orthorhombic tantalum pentoxide (Ta2O5) (Pmmn), (010)-oriented surface, 19.5-Å-thick slab / PBE / calculated Eg 0.97 eV [expt.: bulk Ta2O5 (phase not stated): band gap = 4.1 eV (approximate value)]
orthorhombic SnPbGe2(100) surface (Pmn2_1), 6.6-Å-thick slab / LDA / calculated Eg 0.00 eV
AuAgIn (F-43m) / PBE+D4 / calculated Eg 0.00 eV
Sb4S5Se (Cm), sheet, 2 layers / PBE+D3(BJ) / calculated Eg 0.37 eV
triclinic ReSSe (P-1), 2D sheet, 1 ML / PBE+D3(BJ) / calculated Eg 1.34 eV [expt.: bulk ReSSe (alloy, P-1): optical gap = 1.39 eV (exciton peak in optical absorption)]
tetragonal SnTiO4(110) surface (I4_1md), 9.5-Å-thick slab / SCAN / calculated Eg 2.75 eV
monoclinic TiMoAl6(010) surface (C2/m), 7.6-Å-thick slab / rev-vdW-DF2 / calculated Eg 0.00 eV
monoclinic WMoS4 (Cm), 2D sheet, 1 ML / LDA / calculated Eg 1.68 eV [expt.: WMoS4 (alloy, P63/mmc): optical gap = 1.87 eV (1 layer, reflectance contrast at room temperature)]
orthorhombic lithium indium diselenide / PBE0@PBE / calculated Eg 3.12 eV [expt.: band gap = 2.83 eV (298 K)]
SnSi3 (C2/m), (110) surface, 11.6 Å film, hydrogen-capped / PBE / calculated Eg 1.24 eV
tetragonal HfSnO4(110) surface (I4_1md), 7.2-Å-thick slab / PBEsol / calculated Eg 2.30 eV
O3-NaRhO2 (R-3m) / PBEsol / calculated Eg 1.19 eV [expt.: band gap = 1.8 eV (298 K, UV-vis diffuse reflectance)]
orthorhombic MgGeO2(001) surface (Pnma), 15.1-Å-thick slab / PBEsol / calculated Eg 1.52 eV
sinoite (disilicon dinitride oxide), (110)-oriented surface, 18.8-Å-thick slab / PBE0 / calculated Eg 6.01 eV
monoclinic H4MnO2Cl2 (C2/m) / optB86b-vdW (remark: not the ground state) / calculated Eg 1.65 eV
rhombohedral BiSbSe2S (R3m) / LDA / calculated Eg 0.34 eV
alpha-Ga2O3 (R-3c), (10-11) surface, 6.3 Å film / HSE06@PBE / calculated Eg 3.99 eV [expt.: bulk Ga2O3 (α, corundum, R-3c): band gap = 5.1 eV]
tetragonal TiBrCl (P4/nmm) / WC / calculated Eg 0.87 eV
ilmenite CdSnO3 (R-3) / HSE06@PBE / calculated Eg 2.45 eV [expt.: band gap = 3.07 eV (ilmenite)]
BaAg2SnSe4 (I222), (001) surface, 8.6 Å film / PBE / calculated Eg 0.98 eV [expt.: bulk BaAg2SnSe4 (orthorhombic, I222): band gap = 1.42 eV]
tetragonal SrCaMoWO8 (I-4) / HSE06@PBE / calculated Eg 5.52 eV
rutile titanium dioxide / PBE (remark: doubtful) / calculated Eg 1.82 eV [expt.: band gap = 3.0 eV (rutile, direct)]
Ba3NBi (P63/mmc) / PBE / calculated Eg 0.83 eV
rhombohedral cadmium chloride (CdCl2) (R-3m), 2D sheet, 2 monolayers / r2SCAN+D3(BJ) / calculated Eg 4.39 eV [expt.: bulk CdCl2 (R-3m): band gap = 6.4 eV (single crystal, near-normal-incidence reflectance)]